DFT results

| Crystal | Symmetry | System | experiment | Theory | Volume [Å³/atom] |
|---|---|---|---|---|---|
| Ge<sub>9</sub>Si | I-4, tetragonal | - | - | LDA | 21.6 |
| Cd<sub>3</sub>HgS<sub>2</sub>Te<sub>2</sub> | P3m1, trigonal | uniaxial strain ∥ [0001]: +1% | - | AM05 | 30.0 |
| Cs3In2I5 | C2/m | - | - | r2SCAN | 51.7 |
| Ag<sub>2</sub>HgGeTe<sub>4</sub> | I-4, tetragonal | (001)-plane biaxial strain: +1.5% | - | LDA | 30.6 |
| MgGa<sub>2</sub>Se<sub>3</sub>Te | P1, triclinic | uniaxial strain ∥ [010]: -0.75% | - | SCAN+rVV10 | 26.8 |
| SrCuF4 | I4/mcm | - | volume 14.16 Å³/atom (diffraction) | r2SCAN | 14.1 |
| Ag2CdI4 | P-42m | - | - | WC | 36.4 |
| In | R-3m | - | In (I4/mmm): volume 25.49 Å³/atom (diffraction) | vdW-DF-C09 | 26.5 |
| BaAuSi | P-6m2 | - | - | HSE06 | 27.3 |
| Sr<sub>3</sub>GeO<sub>4</sub> | Amm2, orthorhombic | - | - | HSE06 | 16.3 |
| MoS3 | Imma | -2% biaxial strain in the (001) plane | - | PBEsol | 18.4 |
| magnesium lead sulfide MgPb<sub>4</sub>S<sub>5</sub> | Immm, orthorhombic | - | - | LDA | 23.6 |
| NaLi<sub>2</sub>Zr<sub>3</sub>Rh<sub>3</sub>Sn<sub>3</sub> | Imm2, orthorhombic | - | - | r2SCAN | 17.2 |
| Ca<sub>2</sub>SSe | P-4m2, tetragonal | - | - | mBEEF | 34.1 |
| BaAu intermetallic | P6<sub>3</sub>/mmc, hexagonal | - | BaAu (Pnma): volume 32.83 Å³/atom (diffraction) | PET-OMAD-S (machine-learned potential) | 38.8 |
| LiNbO3-type ZnSnO3 | R3c | +3% biaxial strain in the (11-20) plane | - | r2SCAN | 11.6 |